Calculated properties

La₂LuV₃O₁₂ (C2/c) (temperature: 300) was studied in HSE06, where its lattice thermal conductivity along the most conductive direction at 300 K from the Boltzmann transport equation with HSE06 equals 2.95 W/mK, its κL,avg (300 K, isotopically pure, BTE, HSE06) equals 2.43 W/mK, its 4-phonon scattering normalised by total scattering for heat-transporting modes at 300 K (phonon Boltzmann equation, HSE06 hybrid DFT) equals 6.0 %, its phonon MFP at 50% of cumulative κL at 300 K from the HSE06 Boltzmann transport equation equals 12.8 nm, its κ_lat (a axis, 300 K, HSE06 BTE) equals 2.83 W/mK and its bb component of the lattice thermal conductivity tensor at 300 K (BTE with HSE06 force constants) equals 1.99 W/mK.
Within Boltzmann equation in r2SCAN+rVV10, with Na's mass set to 108, NaGaTe₂ (I4/mcm) (temperature: 300, mass of: Na, mass: 108.0) is found to have a wave-like tunneling fraction of the lattice thermal conductivity at 300 K from the Boltzmann transport equation in r2SCAN with the mass of one element altered of 11.67 %, a relative weight of four-phonon processes in the scattering of heat-conducting phonons at 300 K after changing the mass of one atomic species (r2SCAN Boltzmann transport) of 32.2 %, a mean free path Λ50 at which the normalized cumulative κ_lat reaches 0.5 (r²SCAN BTE, one element's mass modified, T = 300 K) of 4.0 nm, an a-axis lattice thermal conductivity κ_lat at 300 K with mass substitution on one element (r2SCAN, phonon BTE) of 0.36 W/mK, a κL along b at 300 K (r2SCAN, phonon BTE, modified mass for one element) of 0.36 W/mK and a r²SCAN Boltzmann transport lattice thermal conductivity κ_lat along c at 300 K with an artificial mass for one element of 1.49 W/mK.
Within r2SCAN, Si₃BAs₅ (C2/m) is found to have a magnetic moment per atom of 0.00 μB/atom.
InIrS3 (R-3) was studied in r2SCAN+rVV10, where its volumetric mass density equals 7.00 g/cm3, its formation energy with respect to competing phases equals 46 meV per atom and its cohesive energy of the solid equals 4.47 eV atom⁻¹.
Fe₂OF₃ (Amm2) was studied in r2SCAN+U, where its largest site-resolved magnetic moment equals 3.93 μ_B, its μ_0M_s equals 0.17 T and its E(lowest non-FM order) − E(FM) equals -109 meV per magnetic atom.
Within r2SCAN+rVV10, AgCuHgZnBr₆ (P222₁) is found to have a maximum M2 (longitudinal acoustic mode) of 132.43 10⁻¹⁵ s³/kg, a largest Brillouin scattering figure of merit n⁷p²/ρv of 1561.2 10⁻⁹ m² s/kg, a pressure coefficient of the mean refractive index of 43.00 10⁻³ per GPa and a largest stress-optical coefficient of 117.3 per TPa.
Within r2SCAN, Mo₂Si (I4/mcm) is found to have a magnetic moment per atom of 0.00 μB/atom.
Within PBEsol, PdBe₃Al₂ (P6₃/mmc) is found to have a volumetric mass density of 4.50 g/cm3, a formation energy with respect to competing phases of 47 meV per atom and a DOS at EF of 0.17 per eV per atom.
Within r2SCAN, Nb₆NiSn (Pm-3) is found to have a modulus of rigidity (G) of 68 GPa and an elastic modulus (E) of 179 GPa.
Within r2SCAN, MgCd2As2 (Ibca) is found to have a volumetric mass density of 5.29 g/cm3, a formation energy with respect to competing phases of 16 meV per atom and a cohesive energy of the solid of 2.29 eV atom⁻¹.
Ag₂InAlO₄ (P-3m1) was studied in AMSET without the carriers' screening of phonons (r2SCAN's bands fitted to HSE06's, with spin-orbit coupling), where its hole mobility at 600 K (AMSET) equals 3 cm²/Vs, its AMSET power factor S²σ at optimal hole doping at 600 K equals 16.9 μW/(cm K²), its AMSET thermopower at 600 K for 10¹⁹ cm⁻³ hole doping equals 609 uV/K, its maximum p-type thermoelectric figure of merit at 600 K (assumed κL) equals 0.76, its μh (AMSET, 600 K, second-best axis) equals 4 cm²/Vs and its hole POP scattering rate at 600 K (undoped crystal) equals 206.0 per ps.
Within r2SCAN, the (210) face of Ta₃Nb (Pm-3n) is found to have a surface energy γ of 2.43 J m⁻².
Ca₂YCu₃O₆ (C2/m) was studied in r2SCAN, where its minimum principal-axis plasma energy ħω_p,min equals 0.37 eV, its second-highest principal plasma energy divided by the highest equals 0.98, its planar-surface αs equals 56 %, its luminous transmittance in daylight (10 nm film) equals 87 %, its Q_LSP (−ε′/ε″) at 633 nm equals 0.00 and its reflectance at 633 nm equals 20 %.
Cu₃SiH (Pm-3m) was studied in PBEsol, where its modulus of rigidity (G) equals 39 GPa and its elastic modulus (E) equals 109 GPa.
Cu₂SiO₃ (Cmc2₁) was studied in r2SCAN, where its r2SCAN phonon thermal conductivity κph in the direction of best heat conduction at 300 K equals 4.74 W/mK.
BaPb₄Se₅ (I4/m) was studied in HSE06, where its theoretical minimum vertical gap between the valence and conduction bands equals 1.65 eV.
TmCuZnS₃ (P-1) was studied in HSE06 (remark: 4f levels left out), where its theoretical minimum vertical gap between the valence and conduction bands equals 2.94 eV and its theoretical SOC-corrected band gap equals 2.90 eV.
BiHg₂Te₄ (P-3m1) was studied in r2SCAN, intrinsic part, bands filled at 300 K, where its r2SCAN SHC equals 219 ħ/e S/cm and its r2SCAN spin Hall conductivity with spin polarization parallel to the spin current equals 90 ħ/e S/cm.
The (100) face of MnCoAs (F-43m) was studied in r2SCAN, where its surface energy γ equals 1.60 J m⁻².
MgNi₂Pb (Fm-3m) was studied in a learned potential, at 300 K with vibrations, on a structure that the potential relaxed and DFT didn't, where its volume at 300 K from a machine-learned potential including vibrational effects equals 15.31 A^3/atom.
WMoSe₂S₂ (P-6m2) was studied in HSE06+D3, where its volume equals 17.7 A^3/atom.
Ca₄TlPb₃ (P4/mmm) was studied in r2SCAN, from the optical spectrum, where its plasma frequency ωp of the free electrons equals 6.22 eV.
GaSiSe (R-3m) was studied in r2SCAN+D4, where its formation energy per atom equals -0.45 eV atom⁻¹.
GaSe₃ (P-1) (temperature: 300) was studied in derived from AMSET without the carriers' screening of phonons (r2SCAN's bands fitted to HSE06's, with spin-orbit coupling), and from the phonons' Boltzmann equation (r2SCAN+rVV10), where its maximum p-type thermoelectric figure of merit at 900 K (κL scaled from 300 K) equals 0.55.
Within r2SCAN, Y₂AgSi₃ (P-6m2) is found to have a magnetic moment per atom of 0.00 μB/atom.
Within r2SCAN, intrinsic part, bands filled at 300 K, NaAu2Tl (Pmma) is found to have a r2SCAN SHC of 257 ħ/e S/cm and a r2SCAN spin Hall conductivity with spin polarization parallel to the spin current of 395 ħ/e S/cm.
Within r2SCAN+rVV10, K₂Se₃ (Aea2) is found to have a volumetric mass density of 3.50 g/cm3, a formation energy with respect to competing phases of 12 meV per atom and a cohesive energy of the solid of 2.93 eV atom⁻¹. Measurements on K2Se3 (Cmc21) find a density of 3.31 g/cm³ (directly measured, not X-ray density).
Within r2SCAN, the (102) face of MoNiB₂ (Pnma) (non-spin-polarized) is found to have a surface energy γ of 2.95 J m⁻².
BaWO₄ (I4₁/amd) was studied in r2SCAN, where its modulus of rigidity (G) equals 14 GPa and its elastic modulus (E) equals 38 GPa.
Within r2SCAN+rVV10, spinel Lu₂CdS₄ is found to have a volume of 23.9 A^3/atom. Measurements on Lu2CdS4 (Fd-3m) find a volume of 23.41 Å³/atom (diffraction).
Within r2SCAN's bands fitted to HSE06's (with spin-orbit coupling), SnGeTe₂ (R3m) (temperature: 600, bands: hse06, carriers: holes, doping: 19) is found to have an Eg used (HSE06+SOC) of 0.45 eV.
Within r2SCAN, CsVN₂ (Immm) is found to have a volumetric mass density of 3.85 g/cm3, a formation energy with respect to competing phases of 143 meV per atom and a cohesive energy of the solid of 4.55 eV atom⁻¹.